First-principles data

With DFT-r2SCAN, we obtain for LaMnGe in Pmmn (spins up-down-up-down) a magnetic moment of 0.00 μB per atom.
With DFT-PBEsol, we obtain for Fe2Ni9Si in P4/mmm, tetragonal a magnetic moment of 0.83 μB per atom.
With MS-B86bl, we obtain for FeCoPd6 in P4/mmm, tetragonal (-1.5% biaxial strain in the (001) plane) a magnetic moment of 0.90 μB per atom.
Calculations on α-Sr2VO4 in I4/mmm with DFT-PBEsol yield a magnetic moment of 0.12 μB per atom.
Calculations on NbCu2 in Fd-3m, cubic with DFT-HSE06 yield a magnetic moment of 0.54 μB per atom.
With DFT-r2SCAN, we obtain for TaVAu4Ni2 in C222, orthorhombic a magnetic moment of 0.38 μB per atom.
Calculations on Ba3CoV2O9 in P-3m1, trigonal with v2-sregTM yield a magnetic moment of 0.20 μB per atom.
With DFT-PBEsol, we obtain for In2VF6 in C2/m (spins alternating (110) planes) a magnetic moment of 0.00 μB per atom.
When Cr0.25Pt0.75 (Pm-3m) is measured, the saturation moment per atom is 0.63 μB (spontaneous magnetization). Calculations on CrPt3 in Pmmn, orthorhombic with DFT-PBEsol (remark: not the ground state) yield a magnetic moment of 0.50 μB per atom.
With DFT-r2SCAN, we obtain for MnAgCuAl in F-43m, cubic (+2% biaxial strain in the (001) plane, other dimensions held) a magnetic moment of 1.00 μB per atom.
With DFT-r2SCAN, we obtain for Ti2CoPt2CuAl2 in P-4m2 (+1.5% shear strain between [001] and [100]) (remark: not the ground state) a magnetic moment of 0.26 μB per atom.
With optB86b-vdW+SOC, we obtain for Co3Ni in P63/mmc (at 8 GPa) a magnetic moment of 1.34 μB per atom.